First-principles data

Task: estimate the r2SCAN result for Hg4MgO5 [#87].
Answer: volume per atom 14 A^3/atom

Task: estimate the PBEsol result for Al4InN5 [#166] (at 12 GPa).
Answer: volume per atom 9 A^3/atom

Task: estimate the LAK result for HfNb3O6 [#148].
Answer: volume per atom 15 A^3/atom

Task: estimate the SCAN+rVV10 result for open-framework elemental silicon (Si24) [#63] (+0.5% biaxial strain in the (010) plane).
Answer: volume per atom 22 A^3/atom
Experimentally, unstrained Si (Fd-3m) has a volume of 20.02 Å³/atom (298 K, diffraction).